Computed values

PBE+D3(BJ) run on Al2Ga5InS8 [P3m1] finished: V/N = 22 Å³ per atom
PBE run on rock-salt GaN [Fm-3m] finished: V/N = 10 Å³ per atom; vs experimental value: GaN (P63mc): volume = 11.52 Å³/atom (diffraction)
LDA run on GaInAsBi [P3m1], -1% isotropic strain within the (11-20) plane finished: V/N = 28 Å³ per atom
SevenNet-0 (machine-learned potential) run on VTiO4 [I-4m2], Pmn2₁ symmetry before optimization finished: V/N = 12 Å³ per atom
r²SCAN run on Sn3N4 [I-43d] finished: V/N = 15 Å³ per atom
PET-OMat-S (machine-learned potential) run on TiNiGe2Si2 [C2], at 10 GPa finished: V/N = 13 Å³ per atom
PBEsol run on WMoB4 [P-3m1], +2.4% biaxial strain in the (0001) plane finished: V/N = 9 Å³ per atom
PBE+U run on Au3CsO2 [P-3m1] finished: V/N = 29 Å³ per atom
LDA run on Na2Be2AsSb [P-6m2] finished: V/N = 19 Å³ per atom
PET-MAD-S 1.6 (machine-learned potential) run on SiCO4 [P21], +2.4% biaxial strain in the (010) plane finished: V/N = 11 Å³ per atom
PET-OMAD-S (machine-learned potential) run on GeSi3 [R3m], P = 4 GPa finished: V/N = 20 Å³ per atom
PET-OMat-S (machine-learned potential) run on Ni3Pt5Ge2Si6 [Pm], uniaxially strained by -2.4% along [100] finished: V/N = 14 Å³ per atom